## AlInO3 (Imma), +2% biaxial strain in the (010) plane, other dimensions held
HSE06@PBE results
calculated band gap: 2.9 eV

## ScSbSeTe2, sheet
HSE06 results
calculated band gap: 1.3 eV

## NiCl2 (C2/m)
rVV10 results
remark: not the ground state
calculated band gap: 1.0 eV
experiment: NiCl2 (R-3m): band gap = 4.7 eV (single crystal, 100 K, photoconductivity)

## Ga3CeB3 (R3m)
PBEsol results
calculated band gap: 0.0 eV

## HgY (Pm-3m)
WC results
calculated band gap: 0.0 eV

## ordered Mg2Ge0.5Si0.5O4 (P3m1)
HSE06@PBE results
calculated band gap: 5.9 eV

## tetragonal lead(II) titanate
HSE06 results
calculated band gap: 3.3 eV

## fcc elemental potassium
SCAN results
calculated band gap: 0.0 eV
experiment: K (Im-3m): band gap = 0 eV (a metal, no gap)

## NbWS3Se (P3m1)
GFN1-xTB (tight binding) results
calculated band gap: 0.0 eV

## YGa2N3 (Immm), on the lattice of Sc2YN3
HSE06 results
remark: doubtful: the step to a band edge, which was taken from another method's bands, may not hold here
calculated band gap: 0.9 eV

## K2CaC2O6 (R-3m), -1.5% biaxial strain in the (0001) plane
HSE06@PBE results
calculated band gap: 6.2 eV

## SbFeSe3 (R3c)
PBEsol results
calculated band gap: 0.0 eV